First-principles data

orthorhombic Sr$_2$AlInBi$_4$ in Pmma, orthorhombic was studied in DFT-HSE06, where its density of states within about 0.4 eV of the Fermi level equals 0.389 states/eV per atom.

Within HSE06+D3, Po2Bi2S in R-3m is found to have a lattice constant a of 4.303 Å, a lattice constant c of 30.30 Å, a density of 8.899 g/cm³, a mean distance to the nearest neighbour of 3.040 Å and a mean spacing of the layers of 10.10 Å.

Within N12, monoclinic BaScAuS$_3$ in P2$_1$/m, monoclinic (remark: doubtful: it includes the strain energy of another functional's geometry) is found to have an energy of formation of -1.36 eV per atom.

monoclinic La$_6$GeBi$_2$Te$_3$ in C2/m, monoclinic was studied in rev-vdW-DF2, where its density of states within about 0.4 eV of the Fermi level equals 0.353 states/eV per atom.

monoclinic MgMoSe$_4$ in P2/c, monoclinic was studied in TM, where its density of states within about 0.4 eV of the Fermi level equals 0.410 states/eV per atom.

Within DFT-r2SCAN, AlB2-type MoB$_2$ is found to have a lattice constant a of 3.019 Å and a lattice constant c of 3.328 Å. In the lab, MoB2 (P6/mmm) shows a = 3.05, c = 3.113 Å (AlB2 type).

orthorhombic TaAlB (100) in Cmcm, orthorhombic (8.2 Å film) was studied in DFT-r2SCAN, where its surface energy equals 3.07 J/m².

A substitutional hafnium impurity at the tantalum site in tetragonal TaW$_2$Mo in P4/mmm, tetragonal (1 in 8) was studied in r²SCAN+SOC (remark: doubtful: it includes the strain energy of another functional's geometry), where its substitution energy equals 0.55 eV.

Within DFT-PBEsol, Ta5Sb4 in I4/m is found to have a volume of 20.5 Å³ per atom. In the lab, it shows a volume of 20.62 Å³/atom (293 K, diffraction).

A neutral missing platinum atom (8-fold site) in hexagonal BaPt$_4$Al$_6$ in P-6m2, hexagonal (33-atom cell, from the pure elements) was studied in DFT-HSE06 (remark: doubtful: it includes the strain energy of another functional's geometry), where its defect formation energy equals 3.00 eV.

A neutral missing nickel atom (4-fold site) in tetragonal AgNi$_5$Te$_8$ in I-4m2, tetragonal (28-atom cell) was studied in DFT-r2SCAN, where its density of states within about 0.4 eV of the Fermi level equals 0.594 states/eV per atom.

A neutral missing gallium atom (site 1 of 4) in rhombohedral Ga$_3$As$_2$Sb in R3, rhombohedral (24-atom cell) was studied in WC (remark: doubtful), where its net spin moment of the cell equals 0.000 μB and its largest spin moment on one atom equals 0.000 μB.

A substitutional mercury impurity at the silver site in monoclinic Au$_6$Ag$_2$Zn$_3$ in C2/m, monoclinic (1 in 6) was studied in DFT-r2SCAN, where its substitution energy equals 0.39 eV.

Within DFT-HSE06, a neutral native tin interstitial in hexagonal AuCu$_6$Sn$_5$ in P-6m2, hexagonal (36-atom cell) is found to have a density of states within about 0.4 eV of the Fermi level of 0.279 states/eV per atom.

A neutral Ag vacancy in BaPd2Ag4 in I4/mmm (28-atom cell, from the pure elements) was studied in DFT-PBEsol, where its defect formation energy equals 0.49 eV.

monoclinic Mg$_2$Pd$_2$Ag$_3$Au$_9$ in C2, monoclinic was studied in DFT-r2SCAN (remark: doubtful: the k-mesh, or the interpolation on it, may be too coarse), where its mean distance to the nearest neighbour equals 2.832 Å, its lattice constant a equals 5.693 Å, its lattice constant b equals 16.81 Å and its lattice constant c equals 5.700 Å.

tetragonal HfTiTaPd (110) in P4mm, tetragonal (4.6 Å film) was studied in DFT (LDA) (remark: doubtful: it includes the strain energy of another functional's geometry), where its surface energy equals 2.31 J/m².

orthorhombic Pd$_5$Sn in Cmmm, orthorhombic was studied in r²SCAN-L (remark: doubtful: it includes the strain energy of another functional's geometry), where its energy of formation equals -0.32 eV per atom.

tetragonal Cd$_5$Se$_4$Te (100) in I-4, tetragonal (4.9 Å film) was studied in DFT-PBEsol, where its electron affinity equals 4.19 eV.

hexagonal Na$_3$P (10-10) (4.3 Å film) was studied in DFT (LDA), where its electron affinity equals 2.41 eV.

Within DFT-HSE06, monoclinic Na$_2$AlScTe$_4$ in P2/m, monoclinic is found to have a theoretical band gap of 0.52 eV.

Within DFT-HSE06, tetragonal Ti$_4$Ru$_5$Si (110) in P4/mmm, tetragonal (8.6 Å film) (remark: doubtful: it includes the strain energy of another functional's geometry) is found to have a surface energy of 2.73 J/m².

Within DFT (LDA), hexagonal Ti$_4$SiC$_2$S in P-6m2, hexagonal is found to have a density of states within about 0.4 eV of the Fermi level of 0.369 states/eV per atom.

Within r²SCAN+D3(BJ)-ATM, orthorhombic SrZn (001) in Pnma, orthorhombic (6.2 Å film) is found to have a work function of 2.75 eV.

Within DFT-r2SCAN, tetragonal CsRbCaCl$_4$ in I4mm, tetragonal is found to have a hole mass (harmonic mean over directions) of 2.981 m_e.

Within DD-r²SCANH, rhombohedral K$_2$PbCr$_2$O$_8$ in R-3m, rhombohedral is found to have a theoretical widest gap near the Fermi level of 4.775 eV and a theoretical gap between filled and empty levels of 4.775 eV.

A substitutional germanium impurity at the silicon site in tetragonal HfSn$_2$SiO$_8$ in I-4m2, tetragonal (1 in 4) was studied in r²SCAN-L (remark: doubtful: it includes the strain energy of another functional's geometry), where its substitution energy equals 3.29 eV.

The (010) surface of Cd4ZnS3Se2 in Cm (8.2 Å film) was studied in vdW-DF-cx, where its electron affinity equals 4.07 eV.

Within v2-sregTM, orthorhombic TiTa$_2$Si$_6$ in C222, orthorhombic is found to have a density of states within about 0.4 eV of the Fermi level of 0.268 states/eV per atom.

Within r²SCAN+rVV10, a substitutional tin impurity at the phosphorus site in hexagonal RbAlPH in P6$_3$mc, hexagonal (1 in 18) is found to have a theoretical gap between filled and empty levels of 0.752 eV.

Within DFT-PBEsol, tetragonal SrMnP in P4/nmm, tetragonal is found to have a lattice constant a of 3.743 Å and a lattice constant c of 9.186 Å.

Within DFT-HSE06, a neutral missing lanthanum atom in tetragonal La$_2$Ir$_3$CuP$_4$ in P-4m2, tetragonal (30-atom cell, from the pure elements) (remark: doubtful: it includes the strain energy of another functional's geometry) is found to have a defect formation energy of 5.40 eV.